Simulation summary

We ran PET-MAD-S 1.6 (machine-learned potential) on LiCrRu2 (Fm-3m) (-0.5% biaxial strain in the (001) plane) (remark: without LO-TO splitting) and found that its highest-frequency Γ mode without LO–TO splitting is 511 1/cm.
When wurtzite GaAs (ε_biax = -2% in the (10-10) plane) is calculated with PBEsol+D3 (remark: without LO-TO splitting), the highest-frequency Γ mode without LO–TO splitting is 284 1/cm. As measured, GaAs (P63mc) has a highest zone-centre phonon of 267 cm⁻¹ (nanostructure, Raman scattering at room temperature).
When PbTiCO (P3m1) is calculated with rev-vdW-DF2 (remark: without LO-TO splitting), the highest-frequency Γ mode without LO–TO splitting is 574 1/cm.
When NaNbO3 (#160) is calculated with GGA-PBE (remark: without LO-TO splitting), the highest-frequency Γ mode without LO–TO splitting is 617 1/cm.